Simulation summary

We ran RPBE on the (1 1 1) face of PtNiSi<sub>2</sub> (P2<sub>1</sub>/m) (remark: on (111), nearest to Ni) and found that its activation barrier E<sub>a</sub> for dissociating gaseous H<sub>2</sub> on the surface, calculated with the RPBE functional is 0.03 eV, its dissociation barrier of adsorbed H<sub>2</sub> (RPBE) is 0.21 eV and its RPBE transition-state energy for H<sub>2</sub> dissociation is 0.00 eV.
When a V<sub>O</sub><sup>0</sup> center in Zr<sub>2</sub>PbO<sub>2</sub> (I4/mmm) (O-rich conditions) is calculated with DFT (r2SCAN), the energy of formation is 5.3 eV.
When the (1-20) surface of Ca17CuMo5ReO36 (P1) is calculated with DFT (r2SCAN), the E<sub>surf</sub> is 1.0 J/m^2.
When CaSiF6 (Pn-3) is calculated with DFT (r2SCAN), the cell volume per atom is 14 Å^3/atom.
When ordered GaSe<sub>0.25</sub>S<sub>0.75</sub> (P6<sub>3</sub>/mmc) is calculated with hybrid DFT (HSE06), the calculated smallest direct gap is 2.45 eV and the calculated band gap in the presence of spin-orbit coupling is 2.45 eV.
We ran hybrid DFT (HSE06) on TiZn<sub>2</sub>O<sub>4</sub> (Pnma) and found that its heat of formation is -2.2 eV/atom. In the lab, TiZn2O4 (Fd-3m) shows a formation enthalpy of -393.1 kcal/mol (298 K).
When Cd<sub>16</sub>ThGe<sub>15</sub>As<sub>32</sub> (P-4) is calculated with HSEsol, the calculated E<sub>g</sub> is 0.6 eV.
We ran DFT (PBEsol) on Ni<sub>2</sub>BaP<sub>4</sub> (Cccm) and found that its magnetic moment per atom is 0.0 μ_B/atom.
When U<sub>2</sub>Tl<sub>7</sub>KO<sub>10</sub> (P1) is calculated with DFT (r2SCAN), the bulk modulus K is 37 GPa.
We ran hybrid DFT (HSE06) on LuAgV2O7 (C2) and found that its calculated smallest direct gap is 4.00 eV, its calculated density is 5.08 g cm⁻³ and its decomposition energy (negative if stable) is 10 meV atom⁻¹.
We ran DFT (PBEsol) on PtSi<sub>15</sub>O<sub>32</sub> (C2/m) and found that its calculated density is 4.85 g cm⁻³ and its decomposition energy (negative if stable) is 86 meV atom⁻¹.
We ran DFT (r2SCAN) on Ga<sub>3</sub>Pt<sub>5</sub> (Cmmm) and found that its bulk modulus K is 212 GPa.
When B on Si's site in chalcopyrite MgSiP2 (I-42d) is calculated with r²SCAN, against HSE06's band edges, the donor ionization energy ΔE<sub>D</sub> from the conduction band edge is 1.47 eV, the E<sub>A</sub> − E<sub>V</sub> is 0.53 eV, the distance of the deepest charge transition level from the closer band edge is 0.53 eV, the defect emission peak energy is 1.22 eV and the classical capture barrier height in the configuration coordinate diagram is 1.13 eV.
When MnSi<sub>2</sub>P<sub>6</sub>O<sub>21</sub> (P2<sub>1</sub>/c) is calculated with r²SCAN+U (remark: the magnetic order is undecided), the magnetic moment per atom is 0.1 μ_B/atom.
We ran DFT (r2SCAN) on the (2 1 1) face of Ti<sub>3</sub>Si (Pm-3m) and found that its work function φ is 3.9 eV.
We ran r²SCAN+rVV10 on the (100) surface of Sc6O5F8 (Cm) and found that its E<sub>surf</sub> is 0.4 J/m^2.
We ran DFT (PBEsol) on Ga<sub>4</sub>Zn<sub>4</sub>BaCs<sub>2</sub>Sb<sub>8</sub>O<sub>32</sub> (P-4) and found that its cell volume per atom is 13 Å^3/atom.
When AgCuAl2Se4 (I-42m) is calculated with TASK, the calculated TASK lowest direct band gap minus fundamental band gap is 0.00 eV.
When Co5Ni3B4 (Amm2) is calculated with DFT (r2SCAN), the bulk modulus K is 271 GPa.
We ran hybrid DFT (HSE06) on Li<sub>3</sub>N (Pm-3n) and found that its heat of formation is -0.2 eV/atom. In experiments on Li3N (P6/mmm), the formation enthalpy is -164 kJ/mol.
When ordered Cd<sub>0.2</sub>Zn<sub>0.8</sub>S (I-4) is calculated with an optimally tuned hybrid with spin-orbit coupling, the calculated E<sub>g</sub> is 3.6 eV. Experimentally, Cd0.2Zn0.8S (alloy, F-43m) has a band gap of 3.25 eV (film, 190 nm, optical absorption).
We ran hybrid DFT (HSE06) on LuScAl2O6 (P21/m) and found that its total (electronic + ionic) dielectric constant is 18.
When NdTm3S6 (P21/m) is calculated with DFT (r2SCAN), the bulk modulus K is 81 GPa.
When In<sub>3</sub>CdGeN<sub>5</sub> (P222<sub>1</sub>) is calculated with hybrid DFT (HSE06), the calculated E<sub>g</sub> is 0.9 eV.
We ran DFT (r2SCAN) on the (0 0 1) face of Al<sub>4</sub>Au<sub>2</sub>Os<sub>2</sub>Co (I4/mmm) and found that its E<sub>surf</sub> is 1.1 J/m^2.
When NbRb<sub>3</sub>TeS<sub>3</sub> (F-43m) is calculated with r²SCAN+rVV10, the calculated density is 3.45 g cm⁻³, the decomposition energy (negative if stable) is 75 meV atom⁻¹ and the energy of cohesion is 3.91 eV/atom.
We ran r²SCAN+U on Cs<sub>3</sub>VMo<sub>2</sub>S<sub>6</sub>O<sub>24</sub> (P-3) and found that its calculated density is 3.57 g cm⁻³ and its decomposition energy (negative if stable) is 1 meV atom⁻¹.
When Cs₃S₄Ta (Pnma, no. 62) is calculated with r²SCAN+rVV10, the bulk modulus K is 19 GPa.
We ran HSE06+D3 on GeSi3 (I-42d) and found that its calculated E<sub>g</sub> is 1.0 eV.
When Ga<sub>3</sub>K<sub>3</sub>As<sub>4</sub>O<sub>12</sub> (I-43d) is calculated with hybrid DFT (HSE06), the calculated smallest direct gap is 5.45 eV.
We ran DFT (r2SCAN) on Ir<sub>2</sub>Ba<sub>7</sub>O<sub>13</sub> (P1) and found that its magnetic moment per atom is 0.0 μ_B/atom.
We ran DFT (r2SCAN) on VO<sub>5</sub>As (P4/n) and found that its bulk modulus K is 38 GPa.